TaNb5P6 [Amm2] was studied in PET-OMat-S (machine-learned potential), where its atomic volume equals 16.2 A^3/atom. Within PET-OMat-S (machine-learned potential), Ni3Ag2Cu2 [C2/m] (remark: without LO-TO splitting) is found to have a maximum zone-center phonon frequency (no LO-TO splitting) of 233 cm^-1. CaPd2SiP [I4mm] ([100] axis strained by +1%, remaining dimensions unchanged) was studied in r²SCAN, where its mean nearest-neighbour (NN) spacing equals 2.501 angstrom, its shortest Si nearest-neighbour distance equals 2.242 angstrom and its distance from Si to its farthest first-shell neighbor equals 2.454 angstrom. Ta4Mo3 [I4/mmm] was studied in PET-MAD-S 1.6 (machine-learned potential), where its bulk modulus K equals 177 GPa. Sr2RhAl [R3m] was studied in vdW-DF-cx, where its calculated E_gap equals 0.00 eV. Measurements on unstrained MnB4 (C2/m) find a volume of 7.33 Å³/atom (diffraction). Within PBEsol, manganese tetraboride [Pnnm] (uniaxial strain ∥ [100]: +2.25%) is found to have an atomic volume of 7.2 A^3/atom. Experimentally, CS2 (Cmce) at ambient pressure has a density of 1.554 g/cm³. Within HSE06+D3, carbon bisulfide [Pnma] (at 0.5 GPa) is found to have a unit-cell parameter a of 8.718 angstrom, a b-axis length of 6.595 angstrom, a lattice parameter c of 5.611 angstrom, a volumetric mass density of 1.568 g/cm^3, a mean nearest-neighbour (NN) spacing of 1.541 angstrom and a shortest S nearest-neighbour distance of 1.541 angstrom. YNaSn2S4 [P2/m] (with the lattice vectors of YAgSn2S4) was studied in M11, where its calculated E_g (direct) equals 5.389 eV. Within B3PW91, CdGa4S7 [C2/c] is found to have a calculated E_gap of 2.41 eV. HMnOF [Cmc21] was studied in r²SCAN, where its atomic volume equals 11.2 A^3/atom. Ca2SbPO6 [Cmcm] was studied in HSE06, where its conduction-band effective mass equals 0.89 m_e. Ru7Sn3 [C2/m] was studied in r²SCAN, where its average distance from the Sn site to the atoms in its nearest-neighbour shell equals 2.878 angstrom.